Simulation summary

1. Mg7SiN6 (space group Ibam), +0.8% (001) biaxial strain: MACE-MPA-0+D3(BJ) (machine-learned potential) mean atomic volume 11.2 Å^3/atom
2. Pb3SnO4 (space group I4mm): rev-vdW-DF2 mean atomic volume 19.8 Å^3/atom
3. SrLaCuO4 (space group Cmmm): MACE-MPA-0 (machine-learned potential) mean atomic volume 13.5 Å^3/atom
4. In4Te2SeS (space group P3m1), P3m1 ordering, 25% unlike pairs: PET-MAD-S 1.6+D3(BJ) (machine-learned potential) mean atomic volume 31.6 Å^3/atom
5. GeSi3 (space group C2/m): Tersoff (force field) mean atomic volume 20.6 Å^3/atom
6. Ti4NbN5 (space group C2/m), +1% (010) biaxial strain: PBEsol mean atomic volume 9.7 Å^3/atom
7. HfZr3S8 (space group P-4m2), under an applied pressure of 1.5 GPa: PBEsol mean atomic volume 19.7 Å^3/atom
8. rock-salt hafnium(III) nitride (space group Fm-3m), under an applied pressure of 2 GPa: CHGNet 0.3.0 (machine-learned potential) mean atomic volume 11.5 Å^3/atom [experiment: HfN (Fm-3m) at ambient pressure: volume 11.53 Å³/atom (diffraction)]
9. Zr2Nb3C2N3 (space group R3m), under an applied pressure of 3 GPa: r2SCAN mean atomic volume 11.4 Å^3/atom
10. AuSrH3 (space group Pm-3m): PBEsol mean atomic volume 12.0 Å^3/atom
11. HgZn2SeTe2 (space group P3m1), -3.6% biaxial strain in the (0001) plane: PET-OMat-S (machine-learned potential) mean atomic volume 28.5 Å^3/atom
12. Sc5In2N7 (space group I4/mmm): MACE-MPA-0 (machine-learned potential) mean atomic volume 11.9 Å^3/atom
13. Hf4C3N (space group R-3m): PBEsol mean atomic volume 12.0 Å^3/atom
14. Pb2FeNbO6 (space group P4/mmm): PBE (remark: doubtful) mean atomic volume 13.2 Å^3/atom
15. HfTi7Si8 (space group Pmmm), +0.8% uniaxial strain along [010]: PBEsol mean atomic volume 14.5 Å^3/atom
16. Li2MgMnPd4 (space group R-3m), -3.6% (0001) biaxial strain: PBEsol mean atomic volume 13.3 Å^3/atom
17. SiO2 (space group C2221), -2% biaxial strain in the (001) plane: CHGNet 0.3.0 (machine-learned potential) mean atomic volume 15.4 Å^3/atom [experiment: unstrained SiO2 (C2221): volume 15.08 Å³/atom (diffraction)]
18. Ag (space group Fm-3m): r²SCAN+D3(BJ) mean atomic volume 16.9 Å^3/atom [experiment: volume 16.87 Å³/atom (diffraction)]
19. Si4GeC3 (space group P-43m), -1% (001) biaxial strain: PET-MAD-S 1.6 (machine-learned potential) mean atomic volume 12.4 Å^3/atom
20. AgCu2Sn (space group Amm2), +1% biaxial strain in the (100) plane: PBEsol mean atomic volume 15.6 Å^3/atom
21. W4SeTe7 (space group P3m1): rev-vdW-DF2 mean atomic volume 24.8 Å^3/atom
22. Ba2TiSnO6 (space group P4/mmm), +1.2% axial strain in the [001] direction: LDA+U mean atomic volume 13.0 Å^3/atom
23. TiSiC2 (space group P3m1), +2% (0001) biaxial strain: MACE-MPA-0 (machine-learned potential) mean atomic volume 12.1 Å^3/atom
24. Ta5W2C7 (space group R-3m), +1% axial strain in the [1-100] direction: PBE mean atomic volume 11.0 Å^3/atom
25. marcasite-type osmium diphosphide, -2% axial strain in the [100] direction: PBEsol mean atomic volume 14.4 Å^3/atom [experiment: unstrained OsP2 (Pnnm): volume 14.45 Å³/atom (120 K, diffraction)]
26. In2GaAlAs4 (space group P3m1): PBE mean atomic volume 26.5 Å^3/atom
27. Pd6MoSi6 (space group P6/mmm): PET-OMat-S (machine-learned potential) mean atomic volume 15.1 Å^3/atom
28. tetragonal CsAuCl3 perovskite (space group I4/mmm): MACE-MPA-0 (machine-learned potential) mean atomic volume 33.1 Å^3/atom [experiment: volume 30.49 Å³/atom (diffraction)]
29. Ti4CoNiCu2 (space group P4mm): SevenNet-l3i5 (machine-learned potential) mean atomic volume 14.1 Å^3/atom
30. Sn2SSe (space group R-3m): PBE mean atomic volume 26.2 Å^3/atom
31. AlSb (space group Pmmn): PBEsol mean atomic volume 23.2 Å^3/atom [experiment: AlSb (F-43m): volume 28.86 Å³/atom (diffraction)]
32. Hf3TiN4 (space group R-3m): PET-MAD-S 1.6 (machine-learned potential) mean atomic volume 11.1 Å^3/atom